| Formula | Symmetry | Case | Theory | Remark | Result | observed |
|---|---|---|---|---|---|---|
| Co₁₂CeB₆ | R3̄m | B_Co⁰ (3-fold site), 38-atom cell | DFT (PBEsol) | - | mean outward relaxation of the nearest neighbours around the defect -0.052 Å; displacement d_max of the most displaced host atom 0.149 Å | - |
| NH₄At | P4̄3m | (110)-oriented surface, 15.4 Å film | r2SCAN+D3(BJ) | - | electron affinity (EA) 2.22 eV | - |
| CdNa₂GeSe₄ | I4̄ | V_Na⁰ (site 1 of 2), 32-atom cell | DFT (PBEsol) | - | mean outward relaxation of the nearest neighbours around the defect -0.252 Å; displacement d_max of the most displaced host atom 0.701 Å | - |
| rock-salt CrN | Fm-3m | - | CHGNet 0.3.0 (machine-learned potential) | not the ground state | mean atomic volume 9.0 Å3/atom | volume = 8.92 Å³/atom (diffraction) |